First-principles data

## CsRbTe [F-43m, no. 216]
hybrid DFT (HSE06) results
cell volume per atom: 56.3 Å^3/atom

## Hg2PbS4Zn [R3m, no. 160]
DFT-PBEsol results
cell volume per atom: 25.6 Å^3/atom

## AgTa2 [P4/nmm, no. 129]
MACE-MPA-0 (machine-learned potential) results
cell volume per atom: 18.0 Å^3/atom

## As2In5P2Sb [Cm, no. 8], +1.6% uniaxial strain along [100]
DFT (r2SCAN) results
cell volume per atom: 28.8 Å^3/atom

## AlMoSiN [P63mc]
SCAN+rVV10 results
cell volume per atom: 11.9 Å^3/atom

## Ru2ScSi2 [I4/mmm, no. 139]
r2SCAN+rVV10 results
cell volume per atom: 15.6 Å^3/atom

## Au2SiSe3 [Cmc21]
HSE06+D3 results
cell volume per atom: 26.2 Å^3/atom

## In4LuS8Sc [C2/m, no. 12]
PET-MAD-S 1.6 (machine-learned potential) results
cell volume per atom: 24.1 Å^3/atom

## S2Se2SnZr [Imm2, no. 44]
PET-OMAD-S (machine-learned potential) results
cell volume per atom: 24.4 Å^3/atom

## Pt2RhZn [P4/mmm, no. 123]
hybrid DFT (HSE06) results
cell volume per atom: 14.3 Å^3/atom

## BaLaNO [R3m, no. 160], +0.5% biaxial strain in the (10-10) plane
MACE-MPA-0 (machine-learned potential) results
cell volume per atom: 20.1 Å^3/atom

## Y2NiMg [P4/mmm]
rMS-RPBEl results
cell volume per atom: 23.9 Å^3/atom

## Sr2Ir2InSi [P4mm]
PET-OMat-S (machine-learned potential) results
cell volume per atom: 24.7 Å^3/atom

## Hg2MgSeTe3Zn [Cm, no. 8]
DFT (r2SCAN) results
cell volume per atom: 31.5 Å^3/atom

## CuV2O6 [P-1]
hybrid DFT (HSE06) results
cell volume per atom: 13.1 Å^3/atom

## BiCaO3 [R3, no. 146], at 15 GPa
SevenNet-0 (machine-learned potential) results
cell volume per atom: 13.3 Å^3/atom

## oxygen (O) [Cmcm, no. 63], at 1.5 GPa
DFT (LDA) results
cell volume per atom: 9.8 Å^3/atom

## AgCuLuZn3 [Amm2, no. 38]
DFT-PBEsol results
cell volume per atom: 16.1 Å^3/atom

## indium antimonide (InSb)
DFT-PBEsol results
cell volume per atom: 34.7 Å^3/atom
measured: volume = 34.12 Å³/atom (diffraction)

## laitakarite (Bi4Se3) [R-3m, no. 166], -1.5% uniaxial strain along [1-100]
r2SCAN+D3(BJ)-ATM results
cell volume per atom: 30.7 Å^3/atom
measured: unstrained Bi4Se3 (R-3m): volume = 30.08 Å³/atom (diffraction)

## IrP2RhS2 [P21, no. 4]
hybrid DFT (HSE06) results
cell volume per atom: 14.9 Å^3/atom

## Br2Cl4Rb2Ti [I4/mmm, no. 139]
SCAN0 results
cell volume per atom: 28.9 Å^3/atom

## AlB2P3 [P3m1, no. 156], at 10 GPa
PET-MAD-S 1.6 (machine-learned potential) results
cell volume per atom: 13.2 Å^3/atom

## Ag3Ti [I4/mmm, no. 139]
hybrid DFT (HSE06) results
cell volume per atom: 17.4 Å^3/atom

## KO3Ru [P4/mmm, no. 123]
DFT (r2SCAN) results
cell volume per atom: 11.6 Å^3/atom

## cadmium diarsenide (CdAs2) [I4122, no. 98], +0.8% uniaxial strain along [001]
DFT (LDA) results
cell volume per atom: 23.9 Å^3/atom

## magnesium molybdate (MgMoO4) [P21/c, no. 14]
PET-OMat-S (machine-learned potential) results
remark: doubtful
cell volume per atom: 27.4 Å^3/atom
measured: MgMoO4 (C2/m): volume = 13.23 Å³/atom (293 K, diffraction)

## AsCa2ClS2Sr2 [Imm2, no. 44]
DFT-PBEsol results
cell volume per atom: 25.8 Å^3/atom

## Co2Ni2Ga3Hg [Fmmm]
MACE-MPA-0 (machine-learned potential) results
cell volume per atom: 13.2 Å^3/atom

## Cs2NaIrO6 [Fm-3m]
MACE-MPA-0+D3(BJ) (machine-learned potential) results
cell volume per atom: 16.8 Å^3/atom

## AgAlGaNi [P4mm, no. 99]
DFT (r2SCAN) results
cell volume per atom: 14.1 Å^3/atom

## MnPd2 [Immm, no. 71]
MACE-MPA-0 (machine-learned potential) results
remark: not the ground state
cell volume per atom: 15.4 Å^3/atom